With DFT-r2SCAN, we obtain for SrGaSiH (space group P-3m1) a theoretical E_gap of 0.53 eV. Calculations on TaNbS2Br2 (space group Cm) with DFT-HSE06 yield a theoretical E_gap of 1.06 eV. With DFT-HSE06, we obtain for PbLuCuTe3 (space group Cmcm) a theoretical E_gap of 0.95 eV. With DFT-r2SCAN, we obtain for ScRu2Cu3Zn4 (space group P4/mmm) a theoretical E_gap of 0.00 eV. With vdW-DF3-opt2, we obtain for Rb2O (rubidium oxide) (space group R-3m) a theoretical E_gap of 0.64 eV. Calculations on TlTaOCl4 (space group C2/m) with r2SCAN+rVV10 yield a theoretical E_gap of 2.37 eV. Calculations on Na2AuSb (space group Cmcm) with HSE06 with spin-orbit coupling yield a theoretical E_gap of 0.56 eV. Calculations on Y2Co2H9 (space group C2/m) with DFT-r2SCAN yield a theoretical E_gap of 0.00 eV. With DFT-HSE06, we obtain for KAgPdF6 (space group P3m1) a theoretical E_gap of 3.43 eV. With DFT-r2SCAN, we obtain for ZrCoRuAl (space group I-4m2) a theoretical E_gap of 0.00 eV. With DFT-HSE06, we obtain for LaBiTe3 (space group R3m) a theoretical E_gap of 1.36 eV. Experimentally, Lu2O2S (P-3m1) has an optical gap of 4.48 eV (at an unstated temperature, by diffuse reflectance, on a powder). Calculations on Lu2O2S (lutetium oxysulfide) (space group P63/mmc) with GW (G₀W₀@r2SCAN) yield a theoretical E_gap of 4.61 eV. With DFT-HSE06, we obtain for Y2CI2 (space group P-3m1) a theoretical E_gap of 1.17 eV. Calculations on Ca6Sn5Si7O30 (space group P-1) with r2SCANh yield a theoretical E_gap of 5.07 eV. Calculations on Li2Fe2MoO5 (space group P21) with r2SCAN+U yield a theoretical E_gap of 1.50 eV. Experiment gives CaHg3 (P63/mmc) a band gap of 0 eV (hP8 (Ni3Sn type), a metal, no gap). Calculations on CaHg3 (space group P63/mmc) with DFT-r2SCAN yield a theoretical E_gap of 0.00 eV. Calculations on LiBePS4 (space group P-42c) with DFT-HSE06 yield a theoretical E_gap of 3.27 eV. With DFT-r2SCAN, we obtain for KCuSe2 (space group Pmmm) a theoretical E_gap of 0.00 eV. With DFT-HSE06, we obtain for RbPaF6 (space group Cmme) a theoretical E_gap of 6.38 eV. Calculations on RuRh3Ga4 (space group Im-3m) with DFT-r2SCAN yield a theoretical E_gap of 0.00 eV. Calculations on LiBH4 (space group I-4) with DFT-r2SCAN yield a theoretical E_gap of 6.47 eV. With DFT-r2SCAN, we obtain for Cr2TeS2 (space group P-1) a theoretical E_gap of 0.00 eV. Calculations on KNaZn2P2 (space group P-3m1) with DFT-HSE06 yield a theoretical E_gap of 1.73 eV. With DFT-r2SCAN, we obtain for BaMnZnP2 (space group P42/mmc) a theoretical E_gap of 0.54 eV. Calculations on K3BiBr3Cl3 (space group Pc) with r2SCAN+rVV10 yield a theoretical E_gap of 4.25 eV. With DFT-HSE06, we obtain for SbCNCl6 (space group I4) a theoretical E_gap of 3.12 eV. With DFT-PBE, we obtain for Er2Ir3Si5 (space group Ibam) (remark: 4f levels left out) a theoretical E_gap of 0.00 eV. Calculations on NaFePO5 (space group P-1) with r2SCAN+U yield a theoretical E_gap of 2.48 eV. Calculations on Ca2ZrTeO6 (space group P21) with DFT-HSE06 yield a theoretical E_gap of 4.12 eV. Calculations on NaBaSb (space group Pnma) with DFT-HSE06 yield a theoretical E_gap of 1.44 eV. With DFT-HSE06, we obtain for TaWO5I (space group Cm) a theoretical E_gap of 0.92 eV. In experiments on InO(OH) (Pmn21), the optical gap is 3.7 eV (at an unstated temperature, by diffuse reflectance, on a powder). With DFT-HSE06, we obtain for InO(OH) (indium oxyhydroxide) (space group Pmn21) a theoretical E_gap of 3.60 eV.